We ran PBEsol on tetragonal LaRu2GeP (No. 107) and found that its average volume per atom is 17.4 Å³/atom.
We ran r2SCAN0 on calcium titanate-type MgAl2O4 and found that its average volume per atom is 8.3 Å³/atom. When MgAl2O4 (Fd-3m) is measured, the volume is 9.87 Å³/atom (diffraction).
When hexagonal NiO2 (No. 186) ((0001) in-plane biaxial strain of -0.75%) is calculated with HSE06+D3, the average volume per atom is 10.0 Å³/atom.
When Ti2CuAl (Amm2) is calculated with r2SCAN+SOC, the average volume per atom is 15.5 Å³/atom.
We ran r2SCAN on tetragonal Ba2SrAu (No. 123) and found that its average volume per atom is 45.5 Å³/atom.
When tetragonal La2SrIn (No. 123) is calculated with HISS+SOC, the average volume per atom is 37.7 Å³/atom.
When tetragonal TaNb6Pd (No. 139) is calculated with PBEsol, the average volume per atom is 17.2 Å³/atom.
When monoclinic ordered CsAuZnTe1.5Se0.5 (No. 8) is calculated with r2SCAN, the average volume per atom is 33.7 Å³/atom.
When tetragonal ordered Hf1.5Ti0.5Pd (No. 99) ((001) in-plane biaxial strain of -0.8%) is calculated with r2SCAN, the average volume per atom is 18.4 Å³/atom.
We ran PET-MAD-S 1.6 (machine-learned potential) on rhombohedral Al3B2NP4 (No. 160) and found that its average volume per atom is 14.5 Å³/atom.
We ran r2SCAN on orthorhombic ordered Sn0.4Si0.1Ge0.5 (No. 44) and found that its average volume per atom is 27.2 Å³/atom.
We ran PBEsol on monoclinic Mg6Te5S (No. 6) and found that its average volume per atom is 31.3 Å³/atom.
We ran vdW-DF3-opt1 on orthorhombic WSi2 (No. 69) and found that its average volume per atom is 13.6 Å³/atom. Experiment gives WSi2 (I4/mmm) a volume of 13.48 Å³/atom (diffraction).
When rhombohedral ordered Hg0.25Zn0.75Se0.25Te0.75 (No. 160) is calculated with Stillinger-Weber (force field), the average volume per atom is 28.0 Å³/atom.
When orthorhombic Ca3SnF2 (No. 63) is calculated with PBE0, the average volume per atom is 23.1 Å³/atom.
We ran HSE06 on orthorhombic ordered In0.25Ga0.75As (No. 25) ((010) in-plane biaxial strain of -0.5%) and found that its average volume per atom is 24.1 Å³/atom.
We ran HSE06 on MnIn (P6/mmm) and found that its average volume per atom is 22.7 Å³/atom.
We ran optPBE-vdW on rhombohedral MnHgSe2 (No. 166) and found that its average volume per atom is 24.8 Å³/atom.
We ran PBEsol on orthorhombic Si2CN4 (No. 41) and found that its average volume per atom is 13.4 Å³/atom.
When rhombohedral In3GaNAs3 (No. 160) is calculated with r2SCAN, the average volume per atom is 24.1 Å³/atom.
When Ga3AlN3As (Pm) is calculated with HISS+SOC, the average volume per atom is 13.3 Å³/atom.
We ran PBEsol on rhombohedral MnFe2Ni (No. 166) (remark: doubtful) and found that its average volume per atom is 10.3 Å³/atom.
We ran HSE06 on Cd4SSeTe2 (R3m) and found that its average volume per atom is 31.1 Å³/atom.
We ran r2SCAN on rhombohedral EuOH (No. 166) and found that its average volume per atom is 13.6 Å³/atom.